Computed values

GaCrB (space group Cmcm)
functional: DFT (r2SCAN)
bulk modulus K: 175 GPa

orthorhombic Cu8SiS6
functional: hybrid DFT (HSE06)
theoretical minimum direct energy gap: 1.89 eV
calculated density: 5.10 g/cm^3
energy above the convex hull of competing phases: 5 meV per atom
measured: density 5.2 g/cm³ (theoretical density from X-ray cell); Cu8SiS6 (phase matching PDF 00-039-1198, Pmn21): band gap 1.84 eV (film, photoluminescence)

InTa16Se7 (space group P4mm)
functional: r2SCAN+rVV10
volume: 19 Å³/atom

ZrZn2Cs2Se4S (space group C2/m)
functional: DFT (r2SCAN)
volume: 29 Å³/atom

MoBi2O5Cl2 (space group C2/m)
functional: r2SCAN+rVV10
bulk modulus K: 44 GPa

TaRhO4 (space group P2/c)
functional: HSEsol
theoretical minimum direct energy gap: 2.94 eV
theoretical fundamental gap including spin–orbit effects: 2.92 eV
calculated density: 8.94 g/cm^3
energy above the convex hull of competing phases: 29 meV per atom

SnGaPd (space group F-43m), (100) face
functional: DFT (PBEsol)
surface energy: 1.0 J/m2

PtP2O6 (space group C2/c)
functional: DFT (r2SCAN)
calculated density: 4.69 g/cm^3
energy above the convex hull of competing phases: 75 meV per atom
cohesive energy: 5.02 eV atom⁻¹